Computed values

crystal, symmetry, system, method, remark, result, measured
Ru4RhHf5, P4/mmm, -, mBEEF, -, D(E) averaged from about 0.2 eV below to about 0.2 eV above EF 0.331 states/eV per atom, -
PdNiSrSi, P-6m2, -, PBEsol, -, D(E) averaged from about 0.2 eV below to about 0.2 eV above EF 0.550 states/eV per atom, -
NiSi, Pmmn, +3.38% shear strain between [001] and [010], WC, -, D(E) averaged from about 0.2 eV below to about 0.2 eV above EF 0.282 states/eV per atom; Fermi-surface average of vF 5.813 10⁵ m/s; strain energy per atom 5.052 meV/atom; shearing stress 4.217 GPa, -
ZrTaNb, P3m1, -3.6% biaxial strain in the (0001) plane, TM, -, D(E) averaged from about 0.2 eV below to about 0.2 eV above EF 1.288 states/eV per atom; Fermi-surface average of vF 3.093 10⁵ m/s; strain energy per atom 38.15 meV/atom; mean in-plane normal stress in the tension-positive convention -8.512 GPa, -
MoCr4Al, F-43m, -, r2SCAN+rVV10, -, D(E) averaged from about 0.2 eV below to about 0.2 eV above EF 0.543 states/eV per atom, -
Sn4Pd2Ni, Cm, -, PBEsol, -, D(E) averaged from about 0.2 eV below to about 0.2 eV above EF 0.374 states/eV per atom, -
manganese dioxide, Pnnm, "+1.5% biaxial strain in the (001) plane, other dimensions held", PBEsol, -, D(E) averaged from about 0.2 eV below to about 0.2 eV above EF 0.252 states/eV per atom; largest atomic spin magnetic moment 2.458 Bohr magnetons; strain energy per atom 6.332 meV/atom; mean in-plane normal stress in the tension-positive convention 7.750 GPa, unstrained MnO2 (P42/mnm): ordered moment = 2.34 μB (for Mn)
CoMn3V2Ge2, R3m, -, WC, "doubtful: the average over energy may be far from the value at the Fermi level itself, and can even change the other way", D(E) averaged from about 0.2 eV below to about 0.2 eV above EF 0.309 states/eV per atom, -
NiCoSi, P63/mmc, -, revTPSS, -, D(E) averaged from about 0.2 eV below to about 0.2 eV above EF 0.724 states/eV per atom, -
Pd3S, Cmcm, -3% uniaxial strain along [100], PBEsol, -, D(E) averaged from about 0.2 eV below to about 0.2 eV above EF 0.362 states/eV per atom; strain energy per atom 6.568 meV/atom; uniaxial stress (tension positive) -4.976 GPa, -
PbGeSi3, Imm2, -, PBEsol, -, D(E) averaged from about 0.2 eV below to about 0.2 eV above EF 0.046 states/eV per atom, -
FeCo2Ni, I-4m2, "+1.6% biaxial strain in the (001) plane, other dimensions held", HSE06, -, D(E) averaged from about 0.2 eV below to about 0.2 eV above EF 0.306 states/eV per atom; degree of spin polarisation around EF -33.94 %; largest atomic spin magnetic moment 3.289 Bohr magnetons, -
Al8Ta, I4/mmm, -, HSE06, -, D(E) averaged from about 0.2 eV below to about 0.2 eV above EF 0.487 states/eV per atom, -
NbVO4, Cmmm, -, LAK, -, D(E) averaged from about 0.2 eV below to about 0.2 eV above EF 0.239 states/eV per atom; degree of spin polarisation around EF 97.08 %; largest atomic spin magnetic moment 1.769 Bohr magnetons, -
Zr2FeRh, Cmmm, -, BEEF-vdW, -, D(E) averaged from about 0.2 eV below to about 0.2 eV above EF 0.684 states/eV per atom; degree of spin polarisation around EF 32.45 %; largest atomic spin magnetic moment 1.289 Bohr magnetons, -
B20 manganese monogermanide, -, "+2% biaxial strain in the (111) plane, other dimensions held", r2SCAN, -, D(E) averaged from about 0.2 eV below to about 0.2 eV above EF 0.579 states/eV per atom; degree of spin polarisation around EF -13.04 %; largest atomic spin magnetic moment 3.045 Bohr magnetons, "unstrained MnGe (B20 cubic, P213): ordered moment = 1.83 μB (for Mn, 10 K, neutron powder diffraction)"
GaLu2Si2, Immm, -, r2SCAN+SOC, -, D(E) averaged from about 0.2 eV below to about 0.2 eV above EF 0.384 states/eV per atom, -
Au5In, R32, -, r2SCAN+rVV10, -, D(E) averaged from about 0.2 eV below to about 0.2 eV above EF 0.280 states/eV per atom, -
Ru2NpSi2, I4/mmm, -, optB86b-vdW+SOC, -, D(E) averaged from about 0.2 eV below to about 0.2 eV above EF 1.496 states/eV per atom; largest atomic spin magnetic moment 2.870 Bohr magnetons; magnitude of the largest atomic orbital magnetic moment 3.311 Bohr magnetons, ordered moment = 1.5 μB (for Np)
Cu3Ni2Co2, Imm2, at 4 GPa, HISS, -, D(E) averaged from about 0.2 eV below to about 0.2 eV above EF 0.285 states/eV per atom; degree of spin polarisation around EF -27.19 %; largest atomic spin magnetic moment 2.265 Bohr magnetons, -
In4BPAs4, Imm2, -, PBEsol, -, D(E) averaged from about 0.2 eV below to about 0.2 eV above EF 0.096 states/eV per atom, -
InPd3Sc4, R-3m, -, AM05, -, D(E) averaged from about 0.2 eV below to about 0.2 eV above EF 0.669 states/eV per atom, -
HgCdSn2Se4, P2/m, -, HSE06, -, D(E) averaged from about 0.2 eV below to about 0.2 eV above EF 0.122 states/eV per atom, -
TaZr4N4, I4/m, -, vdW-DF3-opt2, -, D(E) averaged from about 0.2 eV below to about 0.2 eV above EF 0.321 states/eV per atom, -